Computed values

Within PBEsol+DMFT, MnS2 (R-3m) is found to have a maximum long-time d-shell magnetic moment in the paramagnetic phase of 2.913 Bohr magnetons and a maximum instantaneous local moment of a d shell of 3.185 Bohr magnetons.

Within DFT (PBEsol), Sc2Ir (I4/mmm) is found to have a formation enthalpy of -0.65 eV/atom.

Al2 As3 Ga2 Sb1 (Cmm2, orthorhombic) was studied in HSE06 hybrid DFT, where its computed lowest direct band-gap energy E_dir equals 1.147 eV.

When BN (P63mc) is measured, the formation enthalpy is -263.2 kJ/mol (powder, 298.15 K, fluorine bomb calorimetry). Within rVV10, w-BN (P63mc, hexagonal) is found to have a formation enthalpy of -1.21 eV/atom.

Within DFT (PBEsol), Br4 Cl2 Hf1 K2 (C2/m, monoclinic) is found to have a minimum optical phonon frequency ω_min at the Γ point (imaginary modes negative) of -27.78 1/cm, an average electronic part of the relative permittivity of 3.321 and a n_avg (long-wavelength limit, mean over directions) of 1.822.

Within optB86b-vdW, Fe3In (Pm-3m) is found to have a minimum optical phonon frequency ω_min at the Γ point (imaginary modes negative) of 131.8 1/cm.

Within DFT (PBEsol), Al1 Ba1 Si2 Zn1 (I-4m2, tetragonal) (remark: without LO-TO splitting) is found to have a top zone-centre optical mode of 328 1/cm.

Au4 Mo1 Ru4 Ta3 (Imm2, orthorhombic) was studied in MACE-MPA-0 (machine-learned potential), where its Debye temperature (elastic) equals 241.1 K.

Within r2SCAN+rVV10, Te2 Ti1 (R3m, rhombohedral) is found to have a near-Fermi-level density of states (DOS, window half-width ≈ 0.2 eV) of 0.540 states/eV per atom and a Fermi velocity averaged over the Fermi surface of 2.030 10⁵ m/s.

Within r2SCAN+SOC, Al5 Nb1 (R-3c, rhombohedral) (remark: doubtful: it includes the strain energy of another functional's geometry) is found to have a formation enthalpy of -0.27 eV/atom.

In the lab, PbMoO4 (I41/a) shows a formation enthalpy of -1051.9 kJ/mol (wulfenite, 298.15 K). scheelite-type PbMoO4 was studied in LAK (remark: doubtful: it includes the strain energy of another functional's geometry), where its formation enthalpy equals -2.19 eV/atom.

Mo2 S3 Se3 Ti1 (R3, rhombohedral) (in the unit cell of Zr2TiS3Se3) was studied in rVV10 (remark: without LO-TO splitting), where its top zone-centre optical mode equals 274 1/cm.